DFT results

GGA-PBEsol predicts that a nanosheet of Pt2S4SeSn2Te3 (uniaxially strained by +4.5% along a shortest lattice vector, transverse dimensions unchanged) has a calculated energy band gap of 0.0 eV. PET-MAD-S 1.6 (machine-learned potential) predicts that AsI2NaSr2 (P-6m2) has an average volume per atom of 36 Å³/atom. GGA-PBEsol predicts that BrNTi2 (P-6m2) (-1% (0001) biaxial strain) has a lowest optical phonon frequency at Γ (imaginary shown as negative) of 166.1 cm-1. PET-OMat-S (machine-learned potential) gives ScNbGe2 (Amm2) a ΔE_f of -0.4 eV/atom. Experiment gives unstrained Se (P3121) a volume of 26.10 Å³/atom (diffraction). r2SCAN+rVV10 gives trigonal Se (P3221) (-3.6% (0001) biaxial strain) (remark: doubtful: it relaxed to a cell whose proportions differ from the given one's by over 8%) an average volume per atom of 25 Å³/atom. GGA-PBE predicts that CdS2Zn (P-4m2) has a mass density of 4.376 g/cm3, a mean nearest-neighbour distance of 2.421 Å, a cell length a of 3.997 Å, a lattice parameter c of 5.747 Å and a mean bond length between the S site and its 4 nearest neighbours of 2.464 Å. r2SCAN meta-GGA gives BaO3Ti (Amm2) (-2.4% (100) biaxial strain) an E(ε) − E(0) of 9.644 meV per atom and a direction-averaged in-plane stress σ_ip (positive for tension) of -5.043 GPa. PBE+D3(BJ) predicts that Ga7InSe8 (P3m1) has a calculated energy band gap of 0.6 eV. GGA-PBEsol gives Al4GaInN6 (P3m1) (+0.75% (0001) biaxial strain) an out-of-plane strain ε_⊥ for the (0001) orientation of -0.420 %. PET-OMAD-S (machine-learned potential) predicts that Se4TeZn5 (Imm2) has an average volume per atom of 23 Å³/atom. Measurements on unstrained O2Si (P3221) find a highest zone-centre phonon of 1157 cm⁻¹ (1.5 K, infrared reflectivity fit). BKS (force field) gives α-quartz O2Si (-1% (0001) biaxial strain) (remark: without LO-TO splitting) an ω_max(Γ) of 1229 cm-1. r2SCAN meta-GGA gives GaAlNAs (R3m) (+0.5% uniaxial strain along [0001]) a near-Fermi-level density of states (DOS, window half-width ≈ 0.2 eV) of 0.129 states/eV per atom. Experimentally, unstrained Se2Si (phase not stated) has a band gap of 2.4 eV. rev-vdW-DF2 predicts that orthorhombic Se2Si (-1.5% (100) biaxial strain) has a calculated energy band gap of 1.4 eV. GGA-PBE predicts that InBC (P-6m2) (remark: doubtful) has a near-Fermi-level density of states (DOS, window half-width ≈ 0.2 eV) of 0.265 states/eV per atom. GGA-PBE predicts that alpha-CdO4S (+3% (001) biaxial strain) has a lowest optical phonon frequency at Γ (imaginary shown as negative) of 61.30 cm-1. As measured, Nb3Os (Pm-3n) has a = 5.14 Å (experimental value quoted from earlier compilations) and a density of 11.59 g/cm³. GGA-PBE predicts that A15 Nb3Os (Pm-3n) has a cell length a of 5.154 Å, a mass density of 11.38 g/cm3 and a mean nearest-neighbour distance of 2.653 Å. GGA-PBEsol predicts that BaLaMg4 (F-43m) has a cell length a of 8.928 Å, a mass density of 3.486 g/cm3 and a mean nearest-neighbour distance of 3.315 Å. r2SCAN meta-GGA predicts that AlHfPd (F-43m) has a lowest optical phonon frequency at Γ (imaginary shown as negative) of 165.3 cm-1. GGA-PBE predicts that Ge3Si (P-4m2) (+3.6% biaxial strain parallel to (001), zero out-of-plane strain) (remark: without LO-TO splitting) has an ω_max(Γ) of 353 cm-1. revTPSS predicts that Al9Nb3Ti4 (P4/mmm) has an average volume per atom of 16 Å³/atom. GGA-PBEsol gives Mg2SnZnO4 (I4mm) a ΔE_f of -1.9 eV/atom. GGA-PBE predicts that AlAs3Ga2 (P3m1) has an average volume per atom of 24 Å³/atom. MACE-MPA-0 (machine-learned potential) gives Mn5S4Se (R3m) an average volume per atom of 24 Å³/atom. rSCAN gives AlAsGaSb (P3m1) (-1.5% biaxial strain parallel to (0001), zero out-of-plane strain) an E(ε) − E(0) of 6.064 meV per atom and a direction-averaged in-plane stress σ_ip (positive for tension) of -2.433 GPa.